Calculated properties

Cu3Au-type Ir3Nb (uniaxial [110] strain of +1%) was studied in HSE06, where its lowest optical phonon frequency at Γ (imaginary shown as negative) equals 138.1 1/cm.
Cu3Au-type InPt3 (uniaxial [111] strain of +2.25%) was studied in PET-OMAD-S (machine-learned potential), where its lowest optical phonon frequency at Γ (imaginary shown as negative) equals 100.4 1/cm.
Within r2SCAN, intermetallic ZrNb5 (Cmmm, No. 65) (pressure: 7.5 GPa) is found to have a lowest optical phonon frequency at Γ (imaginary shown as negative) of 96.57 1/cm.
Within HSE06, ZnAgLiSiSe3Te (P1, No. 1) is found to have a lowest optical phonon frequency at Γ (imaginary shown as negative) of 48.98 1/cm.
Cu2Si (Fm-3m) was studied in PBEsol, where its lowest optical phonon frequency at Γ (imaginary shown as negative) equals 169.2 1/cm.
Within PBEsol, intermetallic NiIr3 (Pm-3m, No. 221) is found to have a lowest optical phonon frequency at Γ (imaginary shown as negative) of 102.7 1/cm.
Sn7GeAs8Se8 (P2) (at 2 GPa) was studied in r2SCAN+D3(BJ), where its lowest optical phonon frequency at Γ (imaginary shown as negative) equals 25.76 1/cm.
Within PBEsol, intermetallic MgCuZn (Pm, No. 6) is found to have a lowest optical phonon frequency at Γ (imaginary shown as negative) of 37.33 1/cm.
Within PBEsol, In2SeS (R3m) (on the lattice of Y2SeS) is found to have a lowest optical phonon frequency at Γ (imaginary shown as negative) of 81.45 1/cm.
Within r2SCAN+D3(BJ), ordered WReS3.5Se0.5 (P3m1, No. 156) is found to have a lowest optical phonon frequency at Γ (imaginary shown as negative) of 17.57 1/cm.
Within PBEsol, BN (F-43m, No. 216) (uniaxial [001] strain of +2.4%) is found to have a lowest optical phonon frequency at Γ (imaginary shown as negative) of 1019 1/cm, a κ_l,avg (300 K) of 820.8 W m⁻¹ K⁻¹, an in-plane (⊥ c) lattice thermal conductivity at 300 K of 824.4 W m⁻¹ K⁻¹, a lattice thermal conductivity parallel to c (300 K) of 813.8 W m⁻¹ K⁻¹ and a lattice thermal conductivity (κ_xx + κ_yy + κ_zz)/3 at 300 K with one isotope per element of 1738 W m⁻¹ K⁻¹. Experiment gives unstrained BN (F-43m) a thermal conductivity of 760 W/(m K) (300 K). Experiment gives unstrained BN (cubic, F-43m) a thermal conductivity of 749 W/(m K) (300 K). Experiment gives unstrained BN (zinc blende, F-43m) a thermal conductivity of 7.4 W/(cm K) (300 K, highest experimentally achieved).
Within r2SCAN, the silver magnesium rhodium hydride AgMgRhH6 (F-43m, No. 216) is found to have a lowest optical phonon frequency at Γ (imaginary shown as negative) of -356.7 1/cm, an average high-frequency dielectric constant of 5.425, an orientationally averaged refractive index in the long-wavelength limit of 2.329 and an optical anisotropy Δn (n_e − n_o) of 0.000.
LiNbO3-type MgTiO3 (R3c) (+2% biaxial strain in the (10-10) plane, other dimensions held) was studied in PBEsol, where its lowest optical phonon frequency at Γ (imaginary shown as negative) equals 226.9 1/cm, its average high-frequency dielectric constant equals 5.045 and its orientationally averaged refractive index in the long-wavelength limit equals 2.246. In experiments on unstrained MgTiO3 (geikielite (hexagonal), R-3), the refractive index is 2.19 (mean index).
In3GaP3As (Cm) (on the lattice of In3GaP3Sb) was studied in MACE-MPA-0 (machine-learned potential), where its lowest optical phonon frequency at Γ (imaginary shown as negative) equals 58.93 1/cm.
Pt2Pb3Se2Te3 (R3m) was studied in SevenNet-l3i5 (machine-learned potential), where its lowest optical phonon frequency at Γ (imaginary shown as negative) equals -61.63 1/cm.
ordered In0.25Al0.75P (Pmm2, No. 25) was studied in r2SCAN, where its lowest optical phonon frequency at Γ (imaginary shown as negative) equals 85.13 1/cm.